Task: estimate the PET-OMAD-S (machine-learned potential) result for LiGaSnS4 in I-4.
Answer: ΔEf -0.7 eV atom⁻¹

Q: What does rev-vdW-DF2 give for Ta2Cu in P21/m?
A: The N(E) within ~0.2 eV of EF is 0.946 states/eV per atom.

Task: estimate the r2SCAN result for HfMoGe in Pnma (+4.5% equibiaxial strain in (100), other strain components zero).
Answer: lowest Γ-point phonon frequency excluding acoustic modes (imaginary reported as negative) 71.42 1/cm

Task: estimate the HSE06 result for Ru2Cu in P63/mmc.
Answer: calculated bandgap 0.0 eV

Q: What does PET-OMat-S (machine-learned potential) give for Ta2MnVPt4 in Cmmm?
A: The average volume per atom is 15 Å³/atom.

Task: estimate the DSH result for Sn3Ge2S10 in P-3m1 (-1.6% (0001) biaxial strain).
Answer: calculated bandgap 1.8 eV

Task: estimate the GAM result for Ca2TlIO6 in R3.
Answer: calculated smallest direct gap 2.322 eV

Task: estimate the PBEsol result for Pd2B in Pnnm (-1.2% (100) biaxial strain).
Answer: average volume per atom 12 Å³/atom
Experiment gives unstrained Pd2B (Pnnm) a volume of 12.47 Å³/atom (diffraction).

Task: estimate the PBEsol result for MgZnO2 in R3m (-1% (0001) biaxial strain) (remark: without LO-TO splitting).
Answer: highest-frequency Γ mode without LO–TO splitting 550 1/cm

Q: What does WC give for A15 Mo3Al?
A: The N(E) within ~0.2 eV of EF is 0.457 states/eV per atom.

Q: What does LDA give for ScRhIr2 in P4/mmm?
A: The N(E) within ~0.2 eV of EF is 0.955 states/eV per atom and the Fermi velocity averaged over the Fermi surface is 4.197 10⁵ m/s.

Q: What does r2SCAN give for HgCd3Se3Te in P3m1?
A: The average volume per atom is 31 Å³/atom.